DFT results

compound, space group, system, theory, remark, result, measured
orthorhombic Sc3As2S, #71, -, DFT (PBEsol), -, lowest zone-centre optic mode frequency (negative when imaginary) 111.0 cm^-1, -
AlSb, F-43m, "Ge substituting for Al, 1 in 27", r2SCAN+rVV10, doubtful, net spin magnetisation per cell 0.250 Bohr magnetons; largest local magnetic moment (spin contribution) 0.030 Bohr magnetons, -
cubic Ba2MgSeO6, #225, "neutral Va_O, 40-atom supercell, elemental reference states", BLYP, doubtful: it includes the strain energy of another functional's geometry, E_f 1.68 eV, -
rhombohedral Ta2BSe2, #166, "2D sheet, 1 layer thick", DFT (LDA), -, average DOS within approximately ±0.2 eV of the Fermi level 0.365 states/eV per atom, -
monoclinic BaMoO4 (barium molybdate), #15, "As_Mo, 1/4 substitution", rMS-RPBEl, -, net spin magnetisation per cell 1 Bohr magnetons; largest local magnetic moment (spin contribution) 0.200 Bohr magnetons, -
tetragonal intermetallic Nb6VPd(100) surface, #139, film thickness 4.6 Å, DFT (PBEsol), -, work function φ 4.36 eV, -
tetragonal lithium uranium nitride LiUN2, #141, -, DFT (PBEsol), -, lattice parameter a 4.324 Å; length of lattice vector c 11.02 Å; mass per unit volume 8.805 g/cm³; mean distance to the closest neighbouring atom 2.209 Å; shortest interatomic distance 2.209 Å, "a = 4.391, c = 11.044 Å (diffraction)"
tetragonal intermetallic Ti6CoCu(100) surface, #139, film thickness 8.4 Å, DFT (r2SCAN), -, computed band gap Eg 0.00 eV, -
cubic Ta3SiGe4, #215, -, BEEF-vdW, -, formation energy from the elements 0.91 eV/atom, -
monoclinic strontium bismuth fluoride SrBiF5, #15, -, DFT (PBEsol), -, hole eff. mass (directional harmonic avg.) 2.159 mₑ, -
trigonal Hf3Ti3C2N4, #156, "Nb_Hf (site 2 of 3), 1/12 substitution", DFT (r2SCAN), -, lattice parameter a 3.132 Å; length of lattice vector c 15.27 Å; mean dopant–neighbour distance over the 6 closest atoms 2.270 Å; change in cell volume per atom -0.313 %, -
tetragonal intermetallic TiAgZnIn, #99, "Cd_In, 1/8 substitution", DFT (r2SCAN), -, substitution energy E_sub 0.14 eV, -
tetragonal cesium vanadium fluoride Cs2VF4, #139, "Cl_F (next to 1 V), 1/20 substitution", DFT (r2SCAN), not the ground state, net spin magnetisation per cell 15 Bohr magnetons; largest local magnetic moment (spin contribution) 2.416 Bohr magnetons, -
monoclinic Cs2CaZn2Se2S2, #12, -, PET-OMAD-S+D3(BJ) (machine-learned potential), -, bulk modulus K 34 GPa, -
Mg2Y3Ag, P4/mmm, "(110) surface, 7.8 Å film", PET-MAD-S 1.6 (machine-learned potential), -, surface energy 1.02 J m⁻², -
tetragonal lanthanum yttrium tin oxide La2Y4Sn3O2, #139, -, vdW-DF2, doubtful: it includes the strain energy of another functional's geometry, formation energy from the elements -1.60 eV/atom, -
tetragonal barium palladium copper antimonide BaPdCuSb2(100) surface, #129, film thickness 7.0 Å, r2SCAN+SOC, -, work function φ 3.95 eV, -
wolframite-type MgMoO4, P2/c, "Ag substituting for Mo, 25% Ag", DFT (PBEsol), -, computed max. energy gap near EF 1.127 eV; computed gap between the highest occupied and lowest unoccupied levels 0.000 eV, "undoped MgMoO4 (C2/m): band gap = 4.97 eV (single crystal, optical absorption edge)"
orthorhombic intermetallic Y2PdCuAl4, #38, "Ni_Cu, 1/4 substitution", DFT (r2SCAN), -, lattice parameter a 6.852 Å; b 4.209 Å; length of lattice vector c 10.27 Å; mean dopant–neighbour distance over the 9 closest atoms 2.665 Å; change in cell volume per atom 0.022 %, -
monoclinic lanthanum scandium thallium selenide LaScTl2Se4, #10, "Cd_Tl (site 2 of 2), 1/8 substitution", HSE06+SOC, "doubtful: a hybrid seldom loses a moment, so this one has probably kept a false state from its start", computed max. energy gap near EF 0.996 eV; computed gap between the highest occupied and lowest unoccupied levels 0.000 eV; net spin magnetisation per cell 0.000 Bohr magnetons; largest local magnetic moment (spin contribution) 0.000 Bohr magnetons, -
monoclinic scandium bismuth sulfide Sc3BiS6, #11, -, DFT (r2SCAN), -, average distance from S to its 3 nearest neighbors 2.625 Å, -
trigonal Ba2NH (barium nitride hydride), #164, "C_N, 1/9 substitution", DFT (PBEsol), -, net spin magnetisation per cell 0.998 Bohr magnetons, -
tetragonal sodium thallium oxide NaTlO2(101) surface, #141, film thickness 12.8 Å, DFT (r2SCAN), -, surface energy 0.60 J m⁻², -
intermetallic Co3Pd, -, "slab model of the (0001) surface, roughly 8 angstroms thick", TM, -, average DOS within approximately ±0.2 eV of the Fermi level 0.728 states/eV per atom; spin polarization ratio near the Fermi energy -64.37 %; largest local magnetic moment (spin contribution) 1.877 Bohr magnetons, -
Mg2Eu, -, "(10-10) film, about 11 Å thick, with Ca for the outermost Eu", BEEF-vdW, -, computed band gap Eg 0.00 eV, -
Ti2RhC, R-3m, -, DFT (PBEsol), -, c13 142.3 GPa; c33 374.8 GPa; c44 69.62 GPa; Poisson's ratio (Voigt–Reuss–Hill average) 0.301; vL (polycrystal) 6.942 km/s; shear sound speed (polycrystalline) 3.701 km/s, -
TaMn2Ge, Fm-3m, -, DFT (PBEsol), -, net magnetization 0.23 Bohr magnetons per atom, -
monoclinic tantalum niobium carbide TaNb2C3, #12, "neutral Va_Nb (site 3 of 3), 36-atom supercell, elemental reference states", PET-OMat-S (machine-learned potential), -, E_f 3.75 eV, -
hexagonal intermetallic HfCoAl(10-10) surface, #189, film thickness 11.8 Å, DFT (LDA), doubtful: it includes the strain energy of another functional's geometry, surface energy 2.67 J m⁻², -
cubic intermetallic HfZrMoZn(110) surface, #216, film thickness 4.7 Å, r2SCAN+SOC, -, average DOS within approximately ±0.2 eV of the Fermi level 1.179 states/eV per atom, -
tetragonal intermetallic Pt3Pd2(110) surface, #139, film thickness 7.8 Å, r2SCAN+SOC, -, surface energy 1.94 J m⁻², -
monoclinic intermetallic Ti7FeCo5, #8, -, DFT (PBEsol), -, average DOS within approximately ±0.4 eV of the Fermi level 1.158 states/eV per atom; spin polarization ratio near the Fermi energy -2.15 %; energy relative to the composition-weighted average of Ti7Co6 and Ti7Fe6 in their R-3m forms 6.469 meV atom⁻¹, -